RhWO<sub>4</sub> (Cmmm) (in the unit cell of WCrO<sub>4</sub>) was studied in PET-OMat-S (machine-learned potential) (remark: doubtful: it relaxed to a cell whose proportions differ from the given one's by over 8%), where its highest Gamma-point phonon wavenumber of the calculated cell equals 791.4 cm^-1.
As measured, AlAs (zincblende, F-43m) has a band gap of 2.15 eV (298 K). Within GW (G0W0 from LDA), aluminium arsenide (P4<sub>2</sub>/mnm) is found to have a theoretical bandgap of 1.8 eV.
Within PBEsol+DMFT, InPtRhMn (F-43m) is found to have a theoretical bandgap of 0.0 eV.
Cs2TaOF5 (I4mm) was studied in r2SCAN meta-GGA (remark: doubtful), where its hole conductivity effective mass (directional harmonic mean) equals 3.885 mₑ.
ZnGeSb (P-3m1) was studied in DFT (PBEsol), where its formation enthalpy equals 0.1 eV atom⁻¹.
Within DFT (PBEsol), GaFe<sub>3</sub>Si<sub>2</sub> (P4/mmm) is found to have a mean density of states in a window of roughly ±0.4 eV centred on E<sub>F</sub> of 0.640 states/eV per atom and a highest Gamma-point phonon wavenumber of the calculated cell of 442.3 cm^-1.
When unstrained TiGe2 (Fddd) is measured, the band gap is 0 eV (metallic, no gap). Within HSE03, C54 titanium digermanide (-0.5% biaxial strain parallel to (001)) is found to have a theoretical bandgap of 0.0 eV.
Zn<sub>4</sub>AuCuLa<sub>2</sub>Ge<sub>2</sub> (Amm2) was studied in WC, where its mean density of states in a window of roughly ±0.4 eV centred on E<sub>F</sub> equals 0.400 states/eV per atom.
Within r2SCAN meta-GGA, NiZr<sub>2</sub>Si (P2<sub>1</sub>/m) is found to have a ρ<sub>calc</sub> of 6.395 g/cc, a mean distance to the closest neighbouring atom of 2.524 Å, a lattice parameter a of 5.372 Å, a length of lattice vector b of 3.691 Å, a c of 7.541 Å and a lattice parameter β (conventional cell) of 110.8 deg.
GaTaSeCl<sub>4</sub> (C2) was studied in rVV10, where its formation enthalpy equals -1.2 eV atom⁻¹.
Pb<sub>2</sub>RuSrO<sub>6</sub> (R-3) was studied in OFR2, where its formation enthalpy equals -1.5 eV atom⁻¹.
HfSe<sub>2</sub>Br<sub>2</sub> (C2/m) was studied in HSE06+D3(BJ), where its V/N equals 26 Å³/atom.
Nb<sub>2</sub>Pb<sub>2</sub>O<sub>7</sub> (Cmc2<sub>1</sub>) was studied in DFT (PBEsol), where its hole conductivity effective mass (directional harmonic mean) equals 1.690 mₑ, its shear modulus (VRH average) equals 46.98 GPa, its isotropic Young's modulus in the Voigt–Reuss–Hill (VRH) scheme equals 119.5 GPa, its isotropic Poisson ratio (VRH) equals 0.272 and its aggregate compressional wave velocity V<sub>P</sub> equals 4.428 km s⁻¹.
Ba4CoCuO6 (C2/m) was studied in DFT (PBEsol) (remark: doubtful: the cell and its end members may not have kept one structure), where its formation energy referenced to the Immm phases of Ba<sub>2</sub>CuO<sub>3</sub> and Ba<sub>2</sub>CoO<sub>3</sub> equals -26.96 meV atom⁻¹.
BeCsP (P6<sub>3</sub>/mmc) was studied in r2SCAN meta-GGA, where its ρ<sub>calc</sub> equals 3.925 g/cc, its mean distance to the closest neighbouring atom equals 2.680 Å, its lattice parameter a equals 3.785 Å, its c equals 11.79 Å and its mean distance between the cesium site and the 18 closest atoms equals 3.708 Å.
Within HSE06 hybrid DFT, AlB2-type zirconium boride (-1% biaxial strain parallel to (10-10)) is found to have a mean density of states in a window of roughly ±0.2 eV centred on E<sub>F</sub> of 0.081 states/eV per atom, a strain energy of 4.143 meV atom⁻¹ and a mean in-plane stress σ<sub>∥</sub> (positive = tensile) of -6.684 GPa.
AlTlMn<sub>4</sub> (Cmmm) was studied in HSE06 hybrid DFT, where its frequency of the lowest Γ-point optical mode (negative values denote imaginary frequencies) equals -75.11 cm^-1.
Within LDA (VWN), Pt<sub>3</sub>Ti<sub>5</sub> (P-4m2) is found to have a mean density of states in a window of roughly ±0.2 eV centred on E<sub>F</sub> of 0.791 states/eV per atom.
Within r2SCAN+rVV10, VMnF<sub>6</sub> (R-3) is found to have a maximum local spin moment of 4.160 μB.
Within DFT (PBEsol), SnPtRhSc (I-4m2) is found to have a frequency of the lowest Γ-point optical mode (negative values denote imaginary frequencies) of 98.98 cm^-1, an ab-plane electron-phonon resistivity at 300 K of 53.78 micro-ohm cm, a phonon-limited resistivity along the c axis at 300 K of 18.93 micro-ohm cm, an electron-phonon interaction constant lambda of 0.200 and a conduction-electron mean free path at 300 K of 10.02 nm.
In experiments on unstrained Co2CaSi2 (I4/mmm), a = 3.92, c = 9.92 Å. Within r2SCAN meta-GGA, Co<sub>2</sub>CaSi<sub>2</sub> (I4/mmm) (-1.2% biaxial strain parallel to (001)) is found to have a lattice parameter a of 3.819 Å, a c of 9.979 Å, a ρ<sub>calc</sub> of 4.885 g/cc, a mean distance to the closest neighbouring atom of 2.391 Å, a minimum first-shell coordination distance d<sub>min</sub> of Si of 2.236 Å and a maximum first-shell bond length around silicon of 2.236 Å.
Ti2Se3 (R-3c) (+1% biaxial strain in the (0001) plane) was studied in DFT (PBEsol), where its V/N equals 20 Å³/atom.
W<sub>3</sub>Nb (Immm) was studied in r2SCAN meta-GGA, where its formation enthalpy equals -0.1 eV atom⁻¹.
Mn2OsC6As6 (P-31m) was studied in HISS, where its V/N equals 23 Å³/atom.
Pt<sub>2</sub>B (P6<sub>3</sub>/mmc) (sheared by +3.38% between the [0001] and [11-20] axes) was studied in HSE06 hybrid DFT, where its mean density of states in a window of roughly ±0.2 eV centred on E<sub>F</sub> equals 0.478 states/eV per atom, its strain energy equals -1.133 meV atom⁻¹ and its σ<sub>shear</sub> equals -0.378 GPa.
SnGaPdLa (R3m) was studied in r2SCAN meta-GGA, where its formation enthalpy equals -0.8 eV atom⁻¹.
Al<sub>3</sub>P<sub>2</sub>As (P3m1) was studied in MGGAC, where its hole conductivity effective mass (directional harmonic mean) equals 0.394 mₑ.
Within r2SCAN meta-GGA, HgSn<sub>3</sub>Pb<sub>2</sub>Se<sub>6</sub> (Cm) is found to have a CBM effective mass of 0.19 mₑ.
Within r2SCAN meta-GGA, Au<sub>4</sub>O<sub>3</sub> (I4<sub>1</sub>/amd) is found to have a mean density of states in a window of roughly ±0.4 eV centred on E<sub>F</sub> of 0.331 states/eV per atom.
BaPtZn (P63/mmc) (+2% uniaxial strain along [11-20]) was studied in HSE06 hybrid DFT (remark: without LO-TO splitting), where its ω<sub>max</sub>(Γ) equals 159 cm^-1.
Within DFT (PBEsol), IrKSe<sub>2</sub> (P-3m1) (remark: without LO-TO splitting) is found to have an ω<sub>max</sub>(Γ) of 222 cm^-1.
InAlHg<sub>4</sub>Sr<sub>2</sub>Si<sub>2</sub> (C2) was studied in r2SCAN meta-GGA, where its V/N equals 24 Å³/atom.